MACE-MPA-0 (machine-learned potential) predicts that CaGa2Bi2 (space group P63/mmc, #194) has an elastic stiffness coefficient c44 of 17.67 GPa, a Poisson's ratio (Voigt–Reuss–Hill average) of 0.299, a polycrystalline longitudinal sound velocity of 3.020 km/s, a transverse elastic wave velocity in the polycrystal of 1.616 km/s and a Debye temperature from elastic constants of 171.7 K.
r²SCAN+D3(BJ) predicts that VMo3S7Se (space group Cm, #8) has a volume of 17.9 Å³/atom.
GGA-PBEsol predicts that HgWF6 (space group R-3, #148) has a volume of 23.9 Å³/atom.
GGA-PBEsol gives Rb2PdPtO4 (space group Amm2, #38) (biaxially strained by -1.2% in the (100) plane) a DOS near E_F (about ±0.2 eV) of 0.759 states/eV per atom, an elastic strain energy of 1.550 meV/atom and an average in-plane normal stress (+ tensile, − compressive) of -0.739 GPa.
r²SCAN gives Li2RaTiSe4 (space group I-42m, #121) a ΔE_f of -1.60 eV/atom.
MACE-MPA-0 (machine-learned potential) predicts that Pt4Co4Ga (space group I4/mmm, #139) has a ΔE_f of -0.17 eV/atom.
rVV10 predicts that C8H9NSe (space group P-1, #2) (P = 0.5 GPa) has a volume of 9.9 Å³/atom.
EAM (force field) predicts that FeNi3Pt4 (space group I4/mmm, #139) has a bulk modulus B_0 of 213 GPa.
M06-HF gives Ag2InGaO4 (space group P-31m, #162) a theoretical band gap E_g of 9.56 eV.
GGA-PBEsol predicts that MgCd2ZnTe4 (space group P-42m) has a bulk modulus B_0 of 42 GPa.
r²SCAN predicts that Lu2MoWN6 (space group R3, #146) has an electron effective mass m* of 0.59 m_e.
GGA-PBEsol gives SrP2PtO6 (space group R-3m, #166) a lowest ω_opt(Γ) (< 0 if imaginary) of 24.47 cm-1, a R(589 nm) of 16.29 %, an index of refraction at 589 nm of 2.318, an Im(ñ) at 589 nm of 0.258, an index of refraction at 193 nm of 1.945 and an Im(ñ) at 193 nm of 0.886.
GGA-PBEsol predicts that Co5Si (space group P-62m, #189) has a spin polarization around the Fermi energy of -54.05 % and a highest spin magnetic moment among all atomic sites of 1.264 μB.
LDA predicts that PbRuO3 (space group Pnma, #62) (P = 8 GPa) has a DOS near E_F (about ±0.4 eV) of 0.740 states/eV per atom and a highest spin magnetic moment among all atomic sites of 0.001 μB.
HSE03 predicts that FeCoPd4Ni10 (space group C2/m, #12) (+1% uniaxial deformation along [010], cell otherwise fixed) has a DOS near E_F (about ±0.4 eV) of 0.377 states/eV per atom, a spin polarization around the Fermi energy of -41.57 % and a highest spin magnetic moment among all atomic sites of 3.405 μB.
r²SCAN gives RbK4AgAs2 (space group R-3m, #166) an electron effective mass m* of 0.22 m_e.
HSE predicts that Cs2HfBr5I (space group I4mm, #107) has a theoretical lowest direct band-gap energy E_dir of 3.719 eV and a median of the optical transition energies of 8.892 eV.
GGA-PBEsol predicts that HfCuIr2Co2Al2 (space group P-4m2, #115) (biaxially strained by -3% in the (001) plane) has a volume of 13.1 Å³/atom.
HSE gives CdZn2STe2 (space group C222) (-2% biaxial strain in the (001) plane) a first-shell Zn bond distance (max.) of 2.661 Å and a lattice strain perpendicular to the (001) planes of 1.710 %.
GGA-PBEsol predicts that Cu2AlF5 (space group Immm, #71) has a volumetric mass density of 4.759 g cm⁻³, an avg. NN distance r_NN of 1.907 Å, an a-axis length of 3.575 Å, a b-axis lattice constant of 5.184 Å, a cell length c of 9.379 Å and an average nearest-neighbor distance at the 6-coordinate Cu site of 2.305 Å.
r²SCAN gives In2AlAsSb2 (space group F222, #22) (uniaxial strain ε = +3% along [001]) an a-axis length of 3.094 Å, a b-axis lattice constant of 7.856 Å, a cell length c of 24.73 Å, a volumetric mass density of 6.354 g cm⁻³, an avg. NN distance r_NN of 2.835 Å and a d_min(In–first shell) of 2.860 Å.
HSE gives CdHg4Se3STe (space group C2221, #20) (biaxially strained by -2% in the (010) plane) an elastic strain energy of 3.504 meV/atom and an average in-plane normal stress (+ tensile, − compressive) of -0.934 GPa.
r²SCAN+D3(BJ) predicts that C4H5NO4S (space group P-1) (+1% biaxial strain in the (100) plane) has an elastic strain energy of 0.075 meV/atom and an average in-plane normal stress (+ tensile, − compressive) of 0.134 GPa.
DD-PBE0 predicts that C2Cl4N3P (space group Cmcm) has a theoretical lowest direct band-gap energy E_dir of 6.440 eV.
rSCAN predicts that SrPdP2O6 (space group R3) has an electron effective mass m* of 0.68 m_e.
r²SCAN+rVV10 predicts that C20H16Cl4Cu4N4 (space group P-1, #2) (remark: doubtful: it includes the strain energy of another functional's geometry) has a ΔE_f of -0.14 eV/atom.
r²SCANh gives Pb5SnS3Te3 (space group P3m1, #156) a theoretical lowest direct band-gap energy E_dir of 0.957 eV and a median of the optical transition energies of 2.823 eV.
MACE-MPA-0 (machine-learned potential) predicts that CdB2GeO6 (space group R-3, #148) has an elastic stiffness coefficient c44 of 44.96 GPa, a Poisson's ratio (Voigt–Reuss–Hill average) of 0.286, a polycrystalline longitudinal sound velocity of 6.724 km/s, a transverse elastic wave velocity in the polycrystal of 3.678 km/s and a Debye temperature from elastic constants of 565.8 K.
TASK predicts that Ga2Sb2NP3 (space group P3m1, #156) (in the unit cell of Ga2Al2NP3) has a DOS near E_F (about ±0.2 eV) of 0.236 states/eV per atom.
HSE gives zinc blende MgTe a theoretical band gap E_g of 3.27 eV. In experiments on it, the band gap is 3.6 eV.
BEEF-vdW predicts that Co7Sn (space group Fm-3m) has a volume of 12.2 Å³/atom.
MS-PBEl predicts that Ti4RuFe3 (space group I4/mmm, #139) (50% unlike-species pairs, I4/mmm ordering) has a DOS near E_F (about ±0.4 eV) of 0.261 states/eV per atom.